First-principles data

Compound  Symmetry  Case  measured  Functional  Remark  Calculated band gap [eV]
theta-Al<sub>2</sub>O<sub>3</sub>  -  +0.5% isotropic strain within the (001) plane  unstrained Al2O3 (θ, C2/m): band gap = 7.4 eV  PW91  -  4.31
Cd<sub>3</sub>HgSe<sub>2</sub>Te<sub>2</sub>  Pmm2  -3% biaxial (001) strain at constant perpendicular cell length  -  LDA  doubtful: the gap is so narrow that the bands may be crossed or inverted  0.06
Zr<sub>2</sub>CO  R-3m  -  -  r2SCAN  -  0.00
GaBNSb  Pmm2  under 6 GPa pressure  -  SCAN  -  0.00
BaSrHfTiO<sub>6</sub>  P4/nmm  -0.75% isotropic strain within the (001) plane  -  PBE  -  1.82
Y<sub>2</sub>ScInN<sub>4</sub>  P2/m  -2.4% isotropic strain within the (001) plane  -  HSE06  -  1.73
LuVO<sub>3</sub>  Pm-3m  lattice parameters set to PrVO<sub>3</sub> values  -  PBEsol  -  0.00
MgZn<sub>2</sub>O<sub>3</sub>  Cmc2<sub>1</sub>  -1.5% isotropic strain within the (001) plane  MgZn2O3 (alloy, P63mc): band gap = 3.99 eV (film, optical transmission)  PBEsol  -  1.46
TiVO3  R-3  +2% biaxial strain in the (11-20) plane  -  WC  -  0.19
cubic BN  -  -  band gap = 6.0 eV (cubic)  HSE06  -  5.81
Cu<sub>2</sub>WS<sub>2</sub>Se<sub>2</sub>  Fmm2  -  -  PBE  -  1.20
CuPt-ordered In2PAs  R3m  -  -  PBE  doubtful: the gap is so narrow that the bands may be crossed or inverted  0.12